DFT results

sperrylite (PtAs₂) | revTPSS | incompressibility 149 GPa [experiment: bulk modulus 224 GPa (cubic pyrite, powder, synchrotron X-ray diffraction in diamond anvil cell)]
Nb₄AlC₃ in P6₃/mmc, hexagonal | B3LYP | incompressibility 218 GPa
Ti₃GeC₂ in P6₃/mmc, hexagonal | DFT (r2SCAN) | incompressibility 187 GPa [experiment: bulk modulus 197 GPa (powder, diamond-anvil X-ray diffraction)]
half-Heusler TiNiSn | rVV10 | incompressibility 123 GPa [experiment: bulk modulus 124.9 GPa]
CeRhIn₅ in P4/mmm, tetragonal | revPBE+D3 | incompressibility 79 GPa [experiment: bulk modulus 78.2 GPa (tetragonal HoCoGa5 type, powder, 10 K, high-pressure x-ray diffraction)]
ZnTe in F4̄3m, cubic | PBEsol, Reuss's bound at 300 K, on the crystal relaxed again in that | incompressibility 49 GPa [experiment: bulk modulus 51 GPa]
cubic BaSnO3 in Pm-3m | LAK | incompressibility 156 GPa [experiment: bulk modulus 146 GPa (cubic, ceramic)]
triclinic CuWO₄ in P1̄, triclinic | r²SCAN0, Reuss's bound, as under hydrostatic pressure | incompressibility 102 GPa [experiment: bulk modulus 139 GPa]
bunsenite (NiO) | r²SCAN+U | incompressibility 213 GPa [experiment: bulk modulus 205 GPa]
Ti2AlC MAX phase in P63/mmc | r²SCAN+D4 | incompressibility 149 GPa [experiment: bulk modulus 139.6 GPa (polycrystal, 298 K, resonant ultrasound spectroscopy)]
BaSO4 in Pnma | DFT (PBEsol) | incompressibility 58 GPa [experiment: bulk modulus 52.9 GPa (barite, single crystal, 298 K, Reuss value from single-crystal elastic constants)]
rocksalt NbC | SCAN | incompressibility 315 GPa [experiment: bulk modulus 296 GPa]